DFT results

Formula	Symmetry	Case	Functional	Result	measured
Ge6 Hf1 Ni6	P6/mmm, hexagonal	+1.5% biaxial strain in the (0001) plane	LDA	density of states within about 0.4 eV of the Fermi energy 0.589 states/eV per atom	-
triclinic CuWO4	P-1	+1.2% biaxial strain in the (001) plane	r2SCAN	cell volume per atom 11.3 Å^3/atom	unstrained CuWO4 (P-1): volume = 11.02 Å³/atom (diffraction)
Pd2As	Cmc21	-1.2% biaxial strain in the (001) plane	PET-MAD-S 1.6 (machine-learned potential)	energy difference ΔE with respect to the unstrained lattice 1.604 meV/atom; average of the two in-plane principal stresses (tension taken as positive) -1.431 GPa	-
Ba2Y2Ge2O	I4/mmm	-	MACE-MPA-0+D3(BJ) (machine-learned potential)	elastic modulus C44 17.81 GPa; Poisson's ratio (Voigt–Reuss–Hill average) 0.237; longitudinal acoustic velocity (polycrystalline average) 3.948 km/s; polycrystalline shear wave velocity 2.317 km/s; Debye temperature Θ_D from the average sound velocity 255.5 K	-